DFT results

When delta′-Ti₂N (biaxially strained by +3% in the (001) plane) is calculated with GFN1-xTB (tight binding), the cell volume per atom is 12 Å³ per atom. In experiments on unstrained Ti2N (I41/amd), the volume is 12.58 Å³/atom (diffraction).
When Mg4SeTe3 (P3m1) (+1.5% biaxial strain in the (0001) plane, other dimensions held) is calculated with DFT-PBE (remark: without LO-TO splitting), the maximum zone-center phonon frequency (no LO-TO splitting) is 284 cm-1.
We ran MS2 on rhombohedral ZnMnC₂O₆ (R-3) and found that its net magnetization is 0.5 μB/atom.
When 2H-SnS₂ is calculated with GW (G0W0 from PBE), the calculated VBM–CBM gap is 2.1 eV. Measurements on it find a band gap of 2.14 eV (300 K, optical absorption).
We ran DFT-PBEsol on RuNi2Cu2 (C2/m) (+3% biaxial strain in the (100) plane) and found that its maximum first-shell Ni–neighbour separation r_max is 2.660 Å and its out-of-plane strain ε_⊥ for the (100) orientation is -3.834 %.
We ran Stillinger-Weber (force field) on trigonal ordered Cd₀.₂₅Zn₀.₇₅S₀.₇₅Se₀.₂₅ (P3m1) (biaxially strained by +3% in the (0001) plane) and found that its E(ε) − E(0) is 17.29 meV atom⁻¹ and its direction-averaged in-plane stress σ_ip (positive for tension) is 4.176 GPa.
When trigonal ZnMgPI (P3m1) is calculated with DFT-PBE, the calculated smallest valence-to-conduction band gap at the same k-point is 0.853 eV.
We ran DFT-PBE on a sheet of TaSe₂ (with the lattice vectors of TaS₂) and found that its E_vac − E_F is 5.2 eV.
We ran PET-OMat-S (machine-learned potential) on Ta3NbO8 (P2/m) and found that its lowest optical-branch frequency at the BZ center (negative for an imaginary mode) is 67.58 cm-1.
When cubic Ag₃Pt (Pm-3m) (biaxially strained by +0.75% in the (001) plane) is calculated with DFT-PBE, the DOS within ~0.2 eV of E_F is 0.327 states/eV per atom and the Fermi-surface average of v_F is 8.698 10⁵ m/s.
We ran PET-MAD-S 1.6 (machine-learned potential) on K2CaNI (P4/mmm) (remark: without LO-TO splitting) and found that its maximum zone-center phonon frequency (no LO-TO splitting) is 388 cm-1.
When hexagonal ordered Ge₁.₅Si₁.₅N₄ (P-6) (biaxially strained by -0.75% in the (0001) plane) is calculated with DFT-PBEsol, the cell volume per atom is 11 Å³ per atom.
When monoclinic SnGe₂O₆ (C2) (ordered, space group C2, 33% unlike pairs) is calculated with DFT-r2SCAN, the ρ is 4.569 g/cm³, the mean distance to the closest neighbouring atom is 1.793 Å, the lattice parameter a is 8.774 Å, the lattice parameter b is 5.015 Å, the lattice parameter c is 11.89 Å and the β angle of the conventional unit cell is 90.17 deg.
We ran DFT-r2SCAN on monoclinic AlWZr₂N₄ (Cm) (remark: doubtful: the average over energy may be far from the value at the Fermi level itself, and can even change the other way) and found that its DOS within ~0.2 eV of E_F is 0.258 states/eV per atom.
We ran WC on cubic In₂MgS₄ (Fd-3m) and found that its formation energy from the elements is -0.9 eV per atom.
When cubic HfO₂ is calculated with GW (G0W0 from PBE), the calculated VBM–CBM gap is 5.2 eV. Experiment gives HfO2 (phase not stated) a band gap of 5.93 eV.